Computed values

* Ca-Mg-Pd-Ga compound CaMgPd<sub>2</sub>Ga<sub>2</sub> (P-3m1): r²SCAN a 4.376 Å, unit-cell parameter c 6.882 Å, mass density 6.063 g/cm3, nearest-neighbor distance averaged over all atoms 2.697 Å
* orthorhombic SnPb3STeSe2 (Pmm2), +1% strain applied along the [100] axis: r²SCAN a 4.406 Å, cell length b 8.669 Å, unit-cell parameter c 6.315 Å, mass density 7.284 g/cm3, nearest-neighbor distance averaged over all atoms 2.935 Å, shortest Se nearest-neighbour distance 3.012 Å
* Zr<sub>2</sub>Pt<sub>2</sub>GeSi (R3m): r²SCAN a 4.340 Å, unit-cell parameter c 21.27 Å, mass density 9.668 g/cm3, nearest-neighbor distance averaged over all atoms 2.638 Å
* CsK4H5 (C2/m): r²SCAN a 13.63 Å, cell length b 4.090 Å, unit-cell parameter c 10.13 Å, mass density 1.987 g/cm3, nearest-neighbor distance averaged over all atoms 2.798 Å, β (conventional cell) 119.4 °
* Mo<sub>8</sub>SiGe<sub>3</sub> (P422): r²SCAN a 6.005 Å, unit-cell parameter c 5.016 Å, mass density 9.306 g/cm3, nearest-neighbor distance averaged over all atoms 2.547 Å
* AgCuIn2Se4 (I-42m): r²SCAN a 5.948 Å, unit-cell parameter c 11.85 Å, mass density 5.679 g/cm3, nearest-neighbor distance averaged over all atoms 2.494 Å, mean interatomic distance between indium and its 4 nearest neighbouring atoms 2.625 Å
* tellurium dioxide (TeO<sub>2</sub>) (Fdd2), biaxially strained by +2% in the (001) plane: r²SCAN a 8.371 Å, cell length b 10.60 Å, unit-cell parameter c 4.416 Å, mass density 5.413 g/cm3, nearest-neighbor distance averaged over all atoms 1.883 Å, shortest Te nearest-neighbour distance 1.883 Å [experiment: unstrained TeO2 (α (paratellurite), P41212): density = 6 g/cm³ (single crystal)]
* VPtS<sub>3</sub>Se (P3m1): rVV10 a 3.518 Å, unit-cell parameter c 11.07 Å, mass density 5.892 g/cm3, nearest-neighbor distance averaged over all atoms 2.436 Å
* Ta-Nb-Mo compound TaNb<sub>2</sub>Mo<sub>5</sub> (I4/mmm): r²SCAN a 4.527 Å, unit-cell parameter c 12.81 Å, mass density 10.71 g/cm3, nearest-neighbor distance averaged over all atoms 2.766 Å
* Au<sub>3</sub>AsTe<sub>4</sub> (I-42m), biaxially strained by +2.25% in the (001) plane: r²SCAN a 6.421 Å, unit-cell parameter c 11.99 Å, mass density 7.899 g/cm3, nearest-neighbor distance averaged over all atoms 2.715 Å, shortest As nearest-neighbour distance 2.734 Å, maximum first-shell bond length around arsenic 2.734 Å
* CaAgTeI (R-3m): HSE06+D3 a 4.556 Å, unit-cell parameter c 43.88 Å, mass density 5.084 g/cm3, nearest-neighbor distance averaged over all atoms 2.997 Å
* RuNi2Ga3 (P4/mmm): r²SCAN a 2.998 Å, unit-cell parameter c 8.346 Å, mass density 9.463 g/cm3, nearest-neighbor distance averaged over all atoms 2.525 Å
* zirconium vanadium boride Zr<sub>2</sub>VB<sub>4</sub> (Immm), biaxially strained by +2.4% in the (001) plane: r²SCAN a 3.197 Å, cell length b 3.433 Å, unit-cell parameter c 14.50 Å, mass density 5.772 g/cm3, nearest-neighbor distance averaged over all atoms 2.052 Å, shortest B nearest-neighbour distance 1.716 Å
* dicalcium cuprate (Ca<sub>2</sub>CuO<sub>3</sub>) (Immm), biaxially strained by -2% in the (100) plane: r²SCAN a 3.281 Å, cell length b 3.709 Å, unit-cell parameter c 11.86 Å, mass density 4.412 g/cm3, nearest-neighbor distance averaged over all atoms 2.006 Å, shortest Ca nearest-neighbour distance 2.248 Å [experiment: Ca2CuO3 (Immm): a = 3.259, b = 3.779, c = 12.239 Å (diffraction, on the paper's own axes); unstrained Ca2CuO3 (Immm): density = 4.28 g/cm³ (single crystal, directly measured density)]
* Ca-Pt-Sn compound Ca<sub>2</sub>PtSn (P4/mmm): r²SCAN a 3.433 Å, unit-cell parameter c 8.289 Å, mass density 6.696 g/cm3, nearest-neighbor distance averaged over all atoms 3.094 Å
* Al<sub>2</sub>PSb (Pmc2<sub>1</sub>): HSE06 a 4.100 Å, cell length b 7.109 Å, unit-cell parameter c 6.740 Å, mass density 3.495 g/cm3, nearest-neighbor distance averaged over all atoms 2.451 Å
* CsRbTe2 (Pmc21): r²SCAN a 4.987 Å, cell length b 6.108 Å, unit-cell parameter c 11.41 Å, mass density 4.526 g/cm3, nearest-neighbor distance averaged over all atoms 3.276 Å
* GaAlAsSb (Pmm2), biaxially strained by -0.8% in the (001) plane: r²SCAN a 4.151 Å, cell length b 4.156 Å, unit-cell parameter c 5.958 Å, mass density 4.739 g/cm3, nearest-neighbor distance averaged over all atoms 2.522 Å, shortest Sb nearest-neighbour distance 2.613 Å
* Ti3TaRu4 (P4/mmm): r²SCAN a 3.088 Å, unit-cell parameter c 12.36 Å, mass density 10.27 g/cm3, nearest-neighbor distance averaged over all atoms 2.665 Å
* yttrium gallium selenide Y<sub>3</sub>GaSe<sub>2</sub> (Immm), biaxially strained by -2% in the (001) plane: r²SCAN a 3.934 Å, cell length b 5.703 Å, unit-cell parameter c 12.84 Å, mass density 5.697 g/cm3, nearest-neighbor distance averaged over all atoms 2.852 Å, shortest Se nearest-neighbour distance 2.853 Å
* B<sub>3</sub>N<sub>2</sub>As (I-4m2): r²SCAN a 2.846 Å, unit-cell parameter c 12.15 Å, mass density 4.571 g/cm3, nearest-neighbor distance averaged over all atoms 1.707 Å, shortest N nearest-neighbour distance 1.657 Å, maximum first-shell bond length around nitrogen 1.659 Å
* Hf3ZrCN3 (P3m1): r²SCAN a 3.178 Å, unit-cell parameter c 10.95 Å, mass density 11.81 g/cm3, nearest-neighbor distance averaged over all atoms 2.270 Å
* indium aluminum gallium sulfide In<sub>2</sub>AlGaS<sub>4</sub> (I-42m): r²SCAN a 7.900 Å, unit-cell parameter c 5.868 Å, mass density 4.122 g/cm3, nearest-neighbor distance averaged over all atoms 2.430 Å
* Rb2LiBi (Cmcm), +2% biaxial strain in the (001) plane: HSE06 a 11.49 Å, cell length b 9.104 Å, unit-cell parameter c 6.533 Å, mass density 3.761 g/cm3, nearest-neighbor distance averaged over all atoms 3.312 Å, shortest Bi nearest-neighbour distance 2.767 Å
* Ti-Al compound Ti<sub>3</sub>Al<sub>5</sub> (Fmm2): r²SCAN a 5.931 Å, cell length b 7.750 Å, unit-cell parameter c 11.33 Å, mass density 3.552 g/cm3, nearest-neighbor distance averaged over all atoms 2.766 Å
* Ba-Bi compound Ba<sub>2</sub>Bi<sub>3</sub> (Immm): r²SCAN a 4.809 Å, cell length b 7.981 Å, unit-cell parameter c 10.25 Å, mass density 7.607 g/cm3, nearest-neighbor distance averaged over all atoms 3.450 Å, shortest Ba nearest-neighbour distance 3.685 Å [experiment: a = 4.819, b = 7.989, c = 9.982 Å (293 K, diffraction, on the paper's own axes)]
* Hf-Rh-Au compound Hf<sub>2</sub>RhAu<sub>3</sub> (P4mm): r²SCAN a 3.503 Å, unit-cell parameter c 8.689 Å, mass density 16.37 g/cm3, nearest-neighbor distance averaged over all atoms 2.821 Å, shortest Au nearest-neighbour distance 2.799 Å, maximum first-shell bond length around gold 3.028 Å
* strontium platinum silver germanide SrPtAgGe<sub>2</sub> (I-4m2): GGA-PBEsol a 4.420 Å, unit-cell parameter c 10.29 Å, mass density 8.852 g/cm3, nearest-neighbor distance averaged over all atoms 2.722 Å
* cadmium mercury selenide Cd<sub>3</sub>Hg<sub>2</sub>Se<sub>5</sub> (I-4m2): r²SCAN a 4.356 Å, unit-cell parameter c 30.70 Å, mass density 6.461 g/cm3, nearest-neighbor distance averaged over all atoms 2.662 Å, shortest Hg nearest-neighbour distance 2.674 Å, maximum first-shell bond length around mercury 2.677 Å
* yttrium zirconium nitride YZr<sub>2</sub>N<sub>3</sub> (P-3m1): r²SCAN a 3.298 Å, unit-cell parameter c 8.132 Å, mass density 6.792 g/cm3, nearest-neighbor distance averaged over all atoms 2.317 Å
* spinel cadmium indate (Fd-3m): HSE06 a 9.190 Å, mass density 6.950 g/cm3, nearest-neighbor distance averaged over all atoms 2.185 Å, shortest Cd nearest-neighbour distance 2.201 Å, maximum first-shell bond length around cadmium 2.201 Å [experiment: a = 9.115 Å (spinel), density = 6.92 g/cm³ (spinel, powder)]
* Hf2ZrS3Se3 (P3m1): HSE06+D3 a 3.690 Å, unit-cell parameter c 18.56 Å, mass density 5.930 g/cm3, nearest-neighbor distance averaged over all atoms 2.597 Å, shortest Hf nearest-neighbour distance 2.549 Å, maximum first-shell bond length around hafnium 2.650 Å